Calculated properties

Task: estimate the DFT (PBEsol) result for the SnGeSeTe(11-20) surface (space group R3m) (d_slab = 8.3 Å).
Answer: ionization energy 4.7 eV

Q: What does MACE-MPA-0 (machine-learned potential) give for hexagonal LiIO3?
A: The mean atomic volume is 14 Å³ per atom.
Experiment gives it a volume of 13.44 Å³/atom (diffraction).